{"formula": "zincite (zinc oxide)", "experiment": "band gap = 3.44 eV", "xc": "GW (G₀W₀@PBE)", "calculated band-gap energy [eV]": 2.0}
{"formula": "YBi2O4F", "sg": "P4/mmm", "xc": "HSE06@PBE", "calculated band-gap energy [eV]": 2.3}
{"formula": "NbAl2Ir", "sg": "No. 123", "xc": "GGA-PBEsol", "calculated band-gap energy [eV]": 0.0}
{"formula": "B2 KCl", "sg": "Pm-3m", "experiment": "KCl (phase not stated): band gap = 8.7 eV (crystal band edge)", "xc": "GGA-PBE", "calculated band-gap energy [eV]": 4.8}
{"formula": "MgGeN2 (magnesium germanium nitride)", "sg": "No. 156", "case": "biaxial ε∥ = +3%, (0001) plane", "experiment": "MgGeN2 (Pna21): band gap = 4.28 eV (film, optical transmittance)", "xc": "HSE", "calculated band-gap energy [eV]": 1.0}
{"formula": "KYS2", "sg": "R-3m", "experiment": "KYS2 (R-3m): band gap = 4.01 eV (doped, band edge in photoluminescence excitation)", "xc": "r²SCAN", "calculated band-gap energy [eV]": 2.7}
{"formula": "HfTaNb2C4", "sg": "No. 123", "xc": "r²SCAN", "calculated band-gap energy [eV]": 0.0}
{"formula": "hcp lead", "sg": "No. 194", "experiment": "Pb (phase not stated): band gap = 0 eV (a metal, no gap)", "xc": "GGA-PBE", "calculated band-gap energy [eV]": 0.0}
{"formula": "TiSiO4 (titanium orthosilicate)", "sg": "No. 216", "xc": "HSE03", "calculated band-gap energy [eV]": 5.5}
{"formula": "β-cristobalite silica", "sg": "No. 122", "experiment": "SiO2 (phase not stated): band gap = 9.0 eV (300 K)", "xc": "PBE0@PBE", "calculated band-gap energy [eV]": 8.5}
{"formula": "rhombohedral germanium telluride", "case": "biaxial ε∥ = -2%, (0001) plane", "experiment": "unstrained GeTe (R3m): optical gap = 0.8 eV (crystalline, approximate absorption edge, probably Burstein-shifted above the true gap)", "xc": "GLLB-SC", "calculated band-gap energy [eV]": 0.6}
{"formula": "half-Heusler titanium nickel tin", "xc": "GW (G₀W₀@PBE)", "calculated band-gap energy [eV]": 0.7}
{"formula": "hexagonal lithium phosphide", "sg": "No. 194", "case": "biaxial ε∥ = +2%, (11-20) plane", "xc": "GW (G₀W₀@PBE)", "calculated band-gap energy [eV]": 1.4}
{"formula": "AlSb", "sg": "F-43m", "experiment": "band gap = 1.6 eV (zincblende, 0 K)", "xc": "PBE+SOC", "calculated band-gap energy [eV]": 1.0}
{"formula": "LuNiSb", "sg": "F-43m", "case": "on the lattice of TiNiSb", "xc": "SCAN", "calculated band-gap energy [eV]": 0.4}
{"formula": "rocksalt titanium carbide", "sg": "No. 225", "xc": "RPBE", "calculated band-gap energy [eV]": 0.0}